First-principles data

When trigonal ordered Cd0.5Zn0.5S0.5Se0.5 (P3m1, no. 156) (shear strain of +2.25% between the [0001] and [11-20] directions) is calculated with PET-MAD-S 1.6 (machine-learned potential), the energy relative to the unstrained structure is 0.636 meV/atom and the σ_shear is 0.381 GPa. Measurements on unstrained Sn (I4/mmm) find a volume of 29.51 Å³/atom (diffraction). When bct Sn (I4/mmm, no. 139) ((110) in-plane biaxial strain of -1.2%) is calculated with LAK, the volume per atom is 30 Å³/atom. In experiments on unstrained KCl (Fm-3m), the volume is 31.08 Å³/atom (298 K, diffraction). We ran DFT (PBE) on rock-salt KCl (Fm-3m, no. 225) ((001) in-plane biaxial strain of -2.4%) and found that its volume per atom is 31 Å³/atom. We ran DFT (r2SCAN) on monoclinic ordered Sc0.8In0.2N (C2/m, no. 12) ((001)-plane biaxial strain: +2%, cell clamped out of plane) and found that its mean NN distance is 2.252 Å, its shortest In nearest-neighbour distance is 2.330 Å and its largest In–ligand distance in the first coordination shell is 2.366 Å. When TaNb3C4 (C2/m) (on the lattice of TaNb3N4) is calculated with DFT (PBEsol), the mean density of states in a window of roughly ±0.2 eV centred on E_F is 0.337 states/eV per atom. Experiment gives unstrained Ni3La (R-3m) a volume of 15.56 Å³/atom (diffraction). When rhombohedral Ni3La (R-3m, no. 166) ([1-100] axis strained uniaxially by -2%) is calculated with PET-OMat-S (machine-learned potential), the volume per atom is 15 Å³/atom. When monoclinic ordered Zr0.4Ti0.6N (C2/m, no. 12) ((001) in-plane biaxial strain of -0.75%) is calculated with DFT (LDA), the volume per atom is 10 Å³/atom. When monoclinic TiTaHf2Si4 (Pm, no. 6) is calculated with r2SCAN+SOC (remark: doubtful: it includes the strain energy of another functional's geometry), the E_f is -0.7 eV per atom. When orthorhombic ordered AgGa0.5Al0.5S2 (Ama2, no. 40) is calculated with DFT (PBEsol), the E_f is -0.6 eV per atom. When GaAlNSb (R3m) (at 4 GPa) is calculated with PBE+D3(BJ), the lattice parameter a is 3.098 Å, the cell parameter along the c axis is 24.40 Å, the volumetric mass density is 5.710 g/cm3, the mean NN distance is 2.097 Å, the shortest Sb nearest-neighbour distance is 2.692 Å and the largest Sb–ligand distance in the first coordination shell is 2.692 Å. We ran MACE-MPA-0+D3(BJ) (machine-learned potential) on NaLiY2S4 (P-1) (P-1 order) and found that its volume per atom is 21 Å³/atom. When trigonal Hf4BNS2 (P-3m1, no. 164) is calculated with PET-OMat-S (machine-learned potential) (remark: without LO-TO splitting), the highest-frequency Γ mode without LO–TO splitting is 597 cm-1. When rhombohedral ordered K0.5Li0.5TaO3 (R32, no. 155) (under 4.5 GPa pressure) is calculated with HSE06@PBE, the theoretical band-gap energy is 4.5 eV. We ran MS2 on tetragonal BiCuOTe (P4/nmm, no. 129) ((001) in-plane biaxial strain of +0.5%) and found that its volume per atom is 19 Å³/atom. We ran SevenNet-l3i5 (machine-learned potential) on trigonal CdGe2Te3 (P-3m1, no. 164) and found that its elastic constant C44 is 16.15 GPa, its Poisson's ratio (Hill) is 0.320, its longitudinal sound velocity v_l (polycrystalline) is 3.325 km s⁻¹, its polycrystalline transverse sound velocity is 1.711 km s⁻¹ and its θ_D from the mean sound velocity is 188.7 K. We ran PET-OMAD-S (machine-learned potential) on tetragonal ordered CsCl0.5Br0.5 (P4/mmm, no. 123) ((001)-plane biaxial strain: +3.6%, cell clamped out of plane) and found that its energy relative to the unstrained structure is 10.85 meV/atom and its mean in-plane stress (negative in compression) is 1.243 GPa. When monoclinic Ge3Si2C3 (Pm, no. 6) ((100) in-plane biaxial strain of +1.6%) is calculated with DFT (LDA), the mean density of states in a window of roughly ±0.2 eV centred on E_F is 0.038 states/eV per atom. When rhombohedral AlInMg3O6 (R3m, no. 160) is calculated with RPBE (remark: doubtful: it includes the strain energy of another functional's geometry), the E_f is -2.4 eV per atom. In experiments on Cd0.5Zn0.5Se (alloy, F-43m), the band gap is 2.1 eV (experimental value quoted from Adachi's 2009 compilation). We ran SCAN on trigonal ordered Cd0.5Zn0.5Se (P3m1, no. 156) and found that its theoretical band-gap energy is 1.1 eV. We ran mBJ on In2Ga3Al3N8 (Pm) (-1% biaxial strain in the (001) plane) and found that its electron band mass is 0.29 m₀. Measurements on YSb (Fm-3m) find a volume of 29.28 Å³/atom (diffraction). When YSb (F-43m) is calculated with LAK, the volume per atom is 44 Å³/atom. We ran DFT (r2SCAN) on hexagonal Cd3B2Ge3C2 (P-6m2, no. 187) and found that its lattice parameter a is 3.601 Å, its cell parameter along the c axis is 13.91 Å, its volumetric mass density is 6.386 g/cm3, its mean NN distance is 2.204 Å, its shortest B nearest-neighbour distance is 2.175 Å and its largest B–ligand distance in the first coordination shell is 2.175 Å. We ran PET-OMAD-S (machine-learned potential) on V2WN3 (P-62c) and found that its E_f is -1.1 eV per atom. We ran revPBE+D3(BJ) on trigonal AlIn2Sb3 (P3m1, no. 156) and found that its elastic constant C33 is 88.96 GPa, its elastic constant C44 is 19.92 GPa, its Poisson's ratio (Hill) is 0.293, its empirically estimated Vickers hardness is 3.450 GPa, its longitudinal sound velocity v_l (polycrystalline) is 3.839 km s⁻¹ and its polycrystalline transverse sound velocity is 2.076 km s⁻¹. We ran DFT (LDA) on trigonal NiZn2O3 (P-3m1, no. 164) ((0001) in-plane biaxial strain of -3%) and found that its net spin moment is 0.0 μB/atom. We ran LAK on rhombohedral Ga2NP (R3m, no. 160) (remark: doubtful: it includes the strain energy of another functional's geometry) and found that its E_f is -0.3 eV per atom. We ran DFT (LDA) on a sheet of Zr2Se3S (+3% biaxial strain in its plane) and found that its electron band mass is 0.42 m₀. When monoclinic Al3CuAg (Cm, no. 8) ([100] axis strained uniaxially by +1.6%) is calculated with DFT (r2SCAN), the lattice parameter a is 8.946 Å, the length of lattice vector b is 2.868 Å, the cell parameter along the c axis is 6.888 Å, the volumetric mass density is 5.505 g/cm3, the mean NN distance is 2.645 Å and the shortest Cu nearest-neighbour distance is 2.610 Å. Experimentally, ZrC (Fm-3m) has a density of 6.73 g/cm³ (cubic, 293 K) and a = 4.68 Å (fcc, pyrolytic deposit). We ran DFT (PBEsol) on rock-salt ZrC and found that its volumetric mass density is 6.725 g/cm3, its mean NN distance is 2.336 Å, its lattice parameter a is 4.672 Å and its mean Zr-site bond distance (CN = 6) is 2.336 Å. We ran SevenNet-l3i5 (machine-learned potential) on trigonal ordered In0.5Ga0.5Sb (P3m1, no. 156) and found that its volume per atom is 33 Å³/atom. When unstrained ZrBa2O4 (I4/mmm) is measured, the volume is 17.16 Å³/atom (diffraction). We ran rigid-ion Morse (force field) on Ruddlesden-Popper ZrBa2O4 (I4/mmm, no. 139) ([110] axis strained uniaxially by +1.5%) and found that its volume per atom is 17 Å³/atom. When orthorhombic TiSi (Cmmm, no. 65) ((001) in-plane biaxial strain of +1.5%) is calculated with DFT (PBE), the mean density of states in a window of roughly ±0.2 eV centred on E_F is 0.621 states/eV per atom, the energy relative to the unstrained structure is 2.555 meV/atom and the mean in-plane stress (negative in compression) is 2.719 GPa.